Simulation summary

crystal  symmetry  case  method  remark  result  experiment
A15 Nb3Pt  Pm-3n  (110) biaxial strain, ε = -1%  GGA-PBEsol  -  cell volume per atom 17 Å³/atom  unstrained Nb3Pt (Pm-3n): volume = 17.13 Å³/atom (diffraction)
Pb4SSe2Te  Imma  Imma-ordered, unlike-pair fraction 62%  GFN1-xTB (tight binding)  -  cell volume per atom 27 Å³/atom  -
barium nickelate  P6_3mc  (0001) biaxial strain, ε = +1.5%  GGA-PBEsol  -  lattice parameter a 5.692 Å; c-axis length 4.772 Å; theoretical density 6.053 g/cm³; mean NN distance 2.069 Å; minimum distance from Ni to its nearest neighbors 1.871 Å; largest Ni–ligand distance in the first coordination shell 1.874 Å  unstrained BaNiO3 (P63mc): a = 5.631, c = 4.808 Å (diffraction)
BaSrSn2F12  R-3m  -  PBEsol0  -  calculated Eg 8.0 eV  -
Mn4SnC2As  P-6m2  -  DFT-LDA  not the ground state  bulk modulus K 175 GPa  -
C7Br9N  Fdd2  -  HSE06+D3(BJ)  -  calculated direct band gap 4.024 eV  -
silver gallium sulfide  P3m1  -  r2SCAN meta-GGA  -  C33 183.6 GPa; C44 15.02 GPa; Voigt-Reuss-Hill Poisson ratio ν_VRH 0.379; aggregate compressional wave velocity VP 4.559 km s⁻¹; shear sound speed (polycrystalline) 2.010 km s⁻¹; Debye temperature from elastic constants 253.7 K  AgGaS2 (I-42d): Poisson's ratio = 0.37, Debye temperature = 255 K (T → 0 K)
ordered PdGe1.5Si0.5  Aem2  -  GGA-PBEsol  -  cell volume per atom 17 Å³/atom  -
W5Ag3  C2/m  -  GGA-PBEsol  -  near-Fermi-level density of states (DOS, window half-width ≈ 0.2 eV) 0.711 states/eV per atom  -
Fe2Co3Ge  P-3m1  -  MS1  -  near-Fermi-level density of states (DOS, window half-width ≈ 0.4 eV) 0.436 states/eV per atom; spin polarization P close to the Fermi level -26.78 %; highest spin magnetic moment among all atomic sites 3.054 μ_B  -
Ti3NbC2N2  R3m  -  RPA@r²SCAN  -  formation energy -1.2 eV atom⁻¹  -
Ti8Al4CN3  P-3m1  uniaxial strain ε = -2% along [1-100]  PET-MAD-S 1.6 (machine-learned potential)  -  cell volume per atom 13 Å³/atom  -